DFT results

Task: estimate the r2SCAN result for cubic MnOZr3 (Pm-3m) (-3% uniaxial strain along [110]).
Answer: ρ_calc 6.569 g/cc, avg. NN distance rNN 2.381 Å, minimum first-shell coordination distance d_min of O 2.202 Å, longest O–neighbour distance in the first coordination sphere 2.247 Å and average lateral strain 1.005 %

Task: estimate the HSE06+D3 result for monoclinic Cl2GaI (C2/m) (at 3 GPa).
Answer: frequency of the lowest Γ-point optical mode (negative values denote imaginary frequencies) 27.93 cm-1

Q: What does MS-PBEl give for BaSrAuAg (F-43m)?
A: The calculated band gap is 0.00 eV.

Measurements on LiO (P63/mmc) at ambient pressure find an optical gap of 3.0 eV (powder, 295 K, UV/Vis diffuse reflectance).
Q: What does r2SCAN give for hexagonal lithium peroxide (LiO) (P-62m) (at 3 GPa)?
A: The calculated Eg (direct) is 3.498 eV.

Task: estimate the r2SCAN result for GaAlAsSb (Pmm2) (at 4.5 GPa).
Answer: cell volume per atom 24.4 Å^3/atom

Task: estimate the PBEsol result for hexagonal AgCu (P-6m2).
Answer: elastic stiffness c13 93.37 GPa, elastic stiffness c33 224.6 GPa, elastic stiffness c44 39.39 GPa, VRH Poisson's ratio 0.359, longitudinal wave speed cL in a polycrystal 4.368 km s⁻¹ and S-wave velocity of the polycrystalline material 2.046 km s⁻¹

Task: estimate the PBEsol+D3(BJ) result for Ga2AlPBi2 (Imm2).
Answer: calculated band gap 0.00 eV

Task: estimate the MS1 result for orthorhombic Ag2AsCs4P (Amm2).
Answer: enthalpy of formation -0.38 eV per atom

Q: What does MS1 give for hexagonal InMn (P6/mmm)?
A: The magnetic moment is 1.84 μ_B/atom.

Task: estimate the PBEsol result for tetragonal Ca2O8SeW (I-4) (remark: doubtful).
Answer: hole conductivity effective mass (directional harmonic mean) 4.149 m0

Q: What does HSE06 give for SrCaO2 (I41/amd) (+3% uniaxial strain along [110])?
A: The calculated Eg (direct) is 4.932 eV.

Task: estimate the r²SCAN+rVV10 result for tetragonal InLu2OSc (P4/mmm).
Answer: enthalpy of formation -1.56 eV per atom

As measured, TiO2 (P42/mnm) has a highest zone-centre phonon of 826 cm⁻¹ (rutile, Raman-active B2g mode).
Task: estimate the MACE-MPA-0 (machine-learned potential) result for rutile titanium dioxide (remark: without LO-TO splitting).
Answer: highest optical phonon frequency at Γ 761 cm-1

Task: estimate the v2-sregTM result for tetragonal AuCl5Fr2 (P4/mmm).
Answer: density of states within about 0.2 eV of the Fermi energy 0.453 states/eV per atom

Q: What does HSE06 give for orthorhombic Mo3NbRu2 (Amm2)?
A: The calculated band gap is 0.00 eV.

Task: estimate the PBEsol+DMFT result for orthorhombic Al2MoW (Pmmm).
Answer: largest persistent d-electron local moment in the paramagnet 0.101 μ_B, largest instantaneous d-shell magnetic moment 1.719 μ_B and quasi-particle mass in units of the bare band mass 1.064

Q: What does BEEF-vdW give for MgLa4Zn (P4/mmm)?
A: The enthalpy of formation is -0.14 eV per atom.

Q: What does HSE06 give for rhombohedral AlN5Sc2Y2 (R3m)?
A: The calculated band gap is 1.09 eV.

Q: What does PBEsol give for tetragonal AgAlCd2S4 (I-42m)?
A: The bulk modulus B is 67 GPa.

Q: What does PBEsol give for monoclinic Ca2O6PtSn (C2/m)?
A: The cell volume per atom is 11.8 Å^3/atom.

Task: estimate the PBEsol result for tetragonal AuSbSr2 (P4/mmm) (remark: doubtful).
Answer: Drude plasma frequency for light polarized in the basal plane 2.219 eV

Task: estimate the LDA result for Ca6Se3S2 (C2/m).
Answer: cell volume per atom 25.3 Å^3/atom

Task: estimate the PBEsol result for orthorhombic AlRu3Sc2 (Cmmm).
Answer: frequency of the lowest Γ-point optical mode (negative values denote imaginary frequencies) 107.4 cm-1, electron-phonon mass enhancement parameter λ 0.443 and electronic MFP λe (T = 300 K) 6.590 nm

Task: estimate the r2SCAN result for Ba2AgCu (R3m) (remark: without LO-TO splitting).
Answer: highest optical phonon frequency at Γ 136 cm-1